DFT results

Crystal & Space group & System & Method & Remark & Result & measured \\
\hline
scandium(III) fluoride & P6$_{3}$/mmc & - & DFT (PBEsol) & - & formation energy per atom -3.72 eV per atom & ScF3 (Pm-3m): formation enthalpy -1658 kJ/mol, or -4.296 eV/atom (298 K) \\
Mo$_{2}$SnSe$_{6}$ & Cm & - & rev-vdW-DF2 & - & theoretical band gap E$_{g}$ 0.00 eV & - \\
Hf$_{3}$GeC$_{2}$ & P6$_{3}$/mmc & - & DFT (PBEsol) & - & DOS within ~0.4 eV of E$_{F}$ 0.256 states/eV per atom & - \\
Sr$_{4}$Au$_{3}$Sb & I4/mmm & - & HSE12s & - & V/N 29.8 Å³/atom & - \\
Ti$_{3}$Cr$_{2}$C$_{2}$N$_{3}$ & I4mm & - & PET-OMat-S (machine-learned potential) & without LO-TO splitting & highest optical phonon frequency at Γ 641 1/cm & - \\
ScGaAl2N4 & Cmmm & at 6 GPa & r2SCAN50 & - & theoretical band gap E$_{g}$ 6.59 eV & - \\
Pt2RhAl3 & P4/mmm & - & DFT (r2SCAN) & - & V/N 14.0 Å³/atom & - \\
RuPtAl$_{2}$ & Pmmm & ordering with P4/mmm symmetry, 33% of pairs unlike & DFT (PBEsol) & - & V/N 13.6 Å³/atom & - \\
hcp elemental iron & - & spin spiral, turn angle 120° & WC & - & total magnetic moment per atom 0.00 μB per atom & Fe (Im-3m): saturation moment per atom 2.22 μB (magnetization) \\
carbon bisulfide & P6$_{3}$/mmc & - & r2SCAN+rVV10 & - & DOS within ~0.2 eV of E$_{F}$ 0.543 states/eV per atom; energy difference ΔE with respect to the Cmce phase 1520 meV atom⁻¹ & - \\
Zr2Ta2Ge3 & C2/m & - & DFT (r2SCAN) & - & avg. NN distance at the Ta site (4 neighbors) 2.704 angstrom & - \\
Cr2TiTa2C5 & R3m & - & DFT (r2SCAN) & doubtful & formation energy per atom -0.49 eV per atom & - \\